Calculated properties

PET-OMat-S (machine-learned potential) gives lanarkite-type MoPb2O5 (+2% uniaxial strain along [010]) an E_strained − E_unstrained of 1.104 meV atom⁻¹ and a uniaxial stress (+ tensile, − compressive) of 0.927 GPa.

PBE predicts that AlGaIn2As4 (P3m1, No. 156) has a volume of 26.6 Å³ per atom.

PET-OMat-S (machine-learned potential) gives TiSi2C2Sn (P3m1, No. 156) a volume of 14.4 Å³ per atom.

HSE06@PBE gives Mg6CdZnO8 (P4/mmm) a calculated electronic band gap of 2.73 eV.

PBE predicts that rock-salt CaO (Fm-3m, No. 225) has a volume of 14.1 Å³ per atom. In the lab, it shows a volume of 13.91 Å³/atom (diffraction).

PBEsol predicts that LuSbAs (C2) (-1.5% uniaxial strain along [010]) has a density of states within about 0.4 eV of the Fermi energy of 0.262 states/eV per atom, an E_strained − E_unstrained of 2.637 meV atom⁻¹ and a uniaxial stress (+ tensile, − compressive) of -2.585 GPa.

LDA gives SiSn (R-3m) a density of states within about 0.2 eV of the Fermi energy of 0.185 states/eV per atom, an average band velocity magnitude at EF of 4.533 10⁵ m/s, a GH of 29.14 GPa, an aggregate Young's modulus Y (VRH) of 75.14 GPa, a c11 of 89.98 GPa and a c12 of 40.13 GPa.

PBEsol gives Ni3Fe2Mn (Pmmm, No. 47) (-3.6% biaxial strain in the (100) plane, other dimensions held) a density of states within about 0.2 eV of the Fermi energy of 1.085 states/eV per atom, a spin polarisation of the electronic states near the Fermi level of 22.33 %, a maximum spin magnetic moment on a single atom of 2.257 μB and a mean in-plane stress (negative in compression) of -21.94 GPa.